First-principles data

* γ-Ni: GGA-PBEsol stiffness matrix element C12 185.2 GPa, stiffness matrix element C44 150.9 GPa, largest atomic spin magnetic moment 0.653 μB, ν (Hill average) 0.295, longitudinal sound velocity vl (polycrystalline) 6.320 km/s, aggregate shear-wave velocity VS 3.405 km/s; vs lab value: C12 147.3 GPa (cubic, single crystal, 298 K), C44 124.7 GPa (cubic, single crystal, 298 K), ordered moment 0.62 μB (for Ni, neutron scattering), Poisson's ratio 0.306 (293 K), longitudinal speed of sound 5608 m/s (293 K, unmagnetised, soft), transverse speed of sound 2929 m/s (293 K, unmagnetised, soft)
* L12 Pd3Fe (space group Pm-3m, No. 221): GGA-PBE stiffness matrix element C12 139.7 GPa, stiffness matrix element C44 84.82 GPa, ν (Hill average) 0.336, longitudinal sound velocity vl (polycrystalline) 4.800 km/s, aggregate shear-wave velocity VS 2.383 km/s, Debye temperature from elastic wave velocities 325.0 K; vs lab value: C44 90 GPa (L12 ordered (Cu3Au type), 80 K)
* Mn (space group Im-3m, No. 229): GGA-PBE (remark: not the ground state) stiffness matrix element C12 238.9 GPa, stiffness matrix element C44 141.7 GPa, largest atomic spin magnetic moment 0.833 μB; vs lab value: Mn (α (A12), I-43m): ordered moment 0.5 μB (for Mn, 24g2 site)
* bcc Fe (space group Im-3m): GGA-PBEsol stiffness matrix element C12 169.6 GPa, stiffness matrix element C44 131.6 GPa, largest atomic spin magnetic moment 2.124 μB, ν (Hill average) 0.294, longitudinal sound velocity vl (polycrystalline) 6.513 km/s, aggregate shear-wave velocity VS 3.518 km/s; vs lab value: C12 135 GPa (α, single crystal, 298 K), C44 116 GPa (α, 298 K), ordered moment 2.18 μB (for Fe, net of 3d and 4s parts, neutron diffraction), Poisson's ratio 0.29 (Armco iron), longitudinal speed of sound 5.96 km/s (bulk (plate) velocity), transverse speed of sound 3.22 km/s (soft iron)
* L12 PtNi3: GGA-PBEsol stiffness matrix element C12 194.5 GPa, stiffness matrix element C44 143.2 GPa, largest atomic spin magnetic moment 0.720 μB, ν (Hill average) 0.309, longitudinal sound velocity vl (polycrystalline) 5.338 km/s, aggregate shear-wave velocity VS 2.807 km/s
* HfCrN2 (space group P4/mmm, No. 123): GGA-PBE stiffness matrix element C12 145.6 GPa, stiffness matrix element C13 96.94 GPa, stiffness matrix element C33 538.4 GPa, stiffness matrix element C44 124.0 GPa, largest atomic spin magnetic moment 2.741 μB, ν (Hill average) 0.227
* Heusler MnCo2Ga (space group Fm-3m): r²SCAN stiffness matrix element C12 152.2 GPa, stiffness matrix element C44 154.7 GPa, largest atomic spin magnetic moment 3.025 μB, ν (Hill average) 0.273, longitudinal sound velocity vl (polycrystalline) 6.021 km/s, aggregate shear-wave velocity VS 3.364 km/s; vs lab value: ordered moment 3 μB (L21, for Mn)
* Rh2MnSi (space group Fm-3m): GGA-PBEsol stiffness matrix element C12 232.5 GPa, stiffness matrix element C44 97.19 GPa, largest atomic spin magnetic moment 3.597 μB, ν (Hill average) 0.421
* fcc Co: GGA-PBEsol stiffness matrix element C12 192.9 GPa, stiffness matrix element C44 162.7 GPa, largest atomic spin magnetic moment 1.612 μB, ν (Hill average) 0.293, longitudinal sound velocity vl (polycrystalline) 6.424 km/s, aggregate shear-wave velocity VS 3.475 km/s; vs lab value: C12 160 GPa (298 K), C44 92 GPa (298 K), Poisson's ratio 0.337 (β (fcc), 298 K); Co (P63/mmc): transverse speed of sound 3 km/s; Co (cubic close-packed (fcc), nanocrystalline, Fm-3m): ordered moment 1.8 μB (film, 21.6 nm, for Co, 300 K, SQUID magnetometry); Co (hcp, P63/mmc): longitudinal speed of sound 5730 m/s (293 K)
* Cr3Si (space group Fm-3m, No. 225): GGA-PBEsol stiffness matrix element C12 198.4 GPa, stiffness matrix element C44 138.8 GPa, largest atomic spin magnetic moment 0.596 μB, ν (Hill average) 0.323, longitudinal sound velocity vl (polycrystalline) 7.243 km/s, aggregate shear-wave velocity VS 3.703 km/s; vs lab value: Cr3Si (Pm-3n): Poisson's ratio 0.286
* RuCrCoSi (space group F-43m, No. 216): GGA-PBEsol stiffness matrix element C12 237.6 GPa, stiffness matrix element C44 133.8 GPa, largest atomic spin magnetic moment 1.821 μB, ν (Hill average) 0.362, longitudinal sound velocity vl (polycrystalline) 6.579 km/s, aggregate shear-wave velocity VS 3.056 km/s
* CoFe (space group Pm-3m, No. 221): AM05 stiffness matrix element C12 185.9 GPa, stiffness matrix element C44 153.9 GPa, largest atomic spin magnetic moment 2.659 μB, ν (Hill average) 0.296, longitudinal sound velocity vl (polycrystalline) 6.519 km/s, aggregate shear-wave velocity VS 3.508 km/s; vs lab value: ordered moment 2.9 μB (for Fe, ordered alloy, neutron diffraction and magnetometer)
* Fe3Li (space group Pm-3m, No. 221): LDA stiffness matrix element C12 162.7 GPa, stiffness matrix element C44 127.3 GPa, largest atomic spin magnetic moment 1.731 μB, ν (Hill average) 0.342
* MnSe (space group Fm-3m, No. 225), at 3 GPa: GGA-PBEsol stiffness matrix element C12 18.34 GPa, stiffness matrix element C44 26.51 GPa, largest atomic spin magnetic moment 3.921 μB, ν (Hill average) 0.249, longitudinal sound velocity vl (polycrystalline) 4.343 km/s, aggregate shear-wave velocity VS 2.509 km/s
* Pt3Fe (space group Pm-3m), on the lattice of Pt3Sn: GGA-PBE stiffness matrix element C12 89.27 GPa, stiffness matrix element C44 58.17 GPa, largest atomic spin magnetic moment 3.370 μB, direction-averaged ωp 5.266 eV, directionally averaged resistivity–mean free path product 9.392 10⁻¹⁶ Ω m², ν (Hill average) 0.310; vs lab value: unstrained Pt3Fe (Cu3Au type, Pm-3m): ordered moment 3.3 μB (for Fe, atomically ordered, neutron diffraction)
* TiMoCo2 (space group Fm-3m, No. 225): GGA-PBE stiffness matrix element C12 166.8 GPa, stiffness matrix element C44 91.32 GPa, largest atomic spin magnetic moment 1.440 μB, ν (Hill average) 0.343, longitudinal sound velocity vl (polycrystalline) 5.996 km/s, aggregate shear-wave velocity VS 2.931 km/s